crystal & space group & case & functional & theoretical smallest direct gap [eV] & expt. \\
\hline
orthorhombic CsLuO$_6$Ti$_2$ & Amm2 & under an applied pressure of 1.5 GPa & PBEsol+U & 3.139 & - \\
α-SnCN2H5I3 & Amm2 & +1.5% uniaxial strain along [010] & DFT-r2SCAN & 0.899 & - \\
γ-H$_2$Mg & - & initial structure: Pbcn & GW (G0W0@PBE) & 5.767 & - \\
monoclinic Cd$_6$S$_3$Se$_2$Te & Cm & - & HSE06@PBE & 1.220 & - \\
MgCdSSe & R3m & +2.4% uniaxial strain along [0001] & DFT-PBEsol & 1.522 & - \\
paratellurite (O$_2$Te) & - & -2.4% [110] uniaxial strain & DFT-PBE & 2.768 & unstrained O2Te (alpha-O2Te (paratellurite), P41212): smallest direct gap = 3.79 eV (powder, diffuse reflectance spectroscopy) \\
SiSSe & P3m1 & - & PBE0 & 3.033 & - \\
SnGeO4 & Cmmm & -3% uniaxial strain along [001] & HSEsol & 2.983 & - \\
orthorhombic GeO$_8$Ti$_3$ & Pmmm & at the lattice parameters of GeSn$_3$O$_8$ & PBE+U & 0.859 & - \\
monoclinic Ge$_3$SSe$_3$Sn & Pm & under an applied pressure of 4 GPa & DFT-HSE06 & 1.210 & - \\
Cu2InAlO4 & P-3m1 & on the lattice of Cu2GaAlO4 & PBE+U & 2.131 & - \\
orthorhombic GeO$_8$SiSn$_2$ & Cmm2 & - & DFT-PBE & 1.534 & - \\
cubic CsI$_3$Pb & Pm-3m & - & WC & 1.180 & - \\
trigonal MoSeTe$_3$W & P3m1 & under an applied pressure of 2 GPa & rev-vdW-DF2 & 0.782 & - \\
rhombohedral Li$_{16}$N$_8$OSb$_2$ & R-3 & - & PW91 & 2.405 & - \\
rhombohedral MgO$_6$Sn$_2$Zn & R3 & at the lattice parameters of MgZnGe$_2$O$_6$ & HSE06@PBE & 4.785 & - \\
cubic Ca$_2$O$_6$SnZr & Fm-3m & - & DFT-PBE & 3.467 & - \\
cubic Cl$_6$W & Im-3m & biaxially strained by +1% in the (001) plane, cell otherwise fixed & DFT-HSE06 & 2.779 & - \\
rhombohedral Ga$_2$HgO$_6$Sr$_2$ & R-3m & at the lattice parameters of Ba$_2$HgGa$_2$O$_6$ & HSE06@PBE & 2.057 & - \\
15R-CSi & - & - & HSEsol & 4.250 & CSi (3C, F-43m): smallest direct gap = 6.0 eV (298 K) \\
orthorhombic O$_6$Pb$_2$ScTa & Pmm2 & - & DFT-HSE06 & 3.807 & - \\
orthorhombic BaO$_3$Si & Amm2 & +2% biaxial strain parallel to (001) & PBE0@PBE & 5.725 & - \\
monoclinic Mo$_4$S$_3$Se$_5$ & Cm & +1% strain along the [010] axis, no transverse cell relaxation & DFT (LDA) & 1.376 & - \\
trigonal CdTe$_2$Zn & P3m1 & +0.75% biaxial strain parallel to (0001) & PBE+D3(BJ) & 0.788 & - \\
alpha-CdO$_4$S & Pmn2$_1$ & +1.5% biaxial strain parallel to (001) & PBE0@PBE & 5.755 & - \\
GaAlSb2 & P3m1 & - & PBEsol+D3 & 0.320 & - \\
Ga$_4$S$_2$SeTe & - & two-dimensional structure & DFT (LDA) & 1.304 & - \\
monoclinic K$_6$NbO$_{16}$Ta & C2 & - & DFT (LDA) & 2.923 & - \\
rhombohedral Al$_2$GaInO$_6$ & R3 & biaxially strained by -3.6% in the (0001) plane, cell otherwise fixed & PBE+D3(BJ) & 3.358 & - \\
rhombohedral CuNaNb$_2$O$_6$ & R3 & - & DFT-PBE & 0.875 & - \\
rhombohedral Ge$_5$N$_8$Si & R-3m & biaxially strained by +3% in the (0001) plane, cell otherwise fixed & DFT-PBE & 1.359 & - \\
tetragonal HfO$_4$Zr & P-4m2 & +3% [110] uniaxial strain & HSE06@PBE & 6.091 & - \\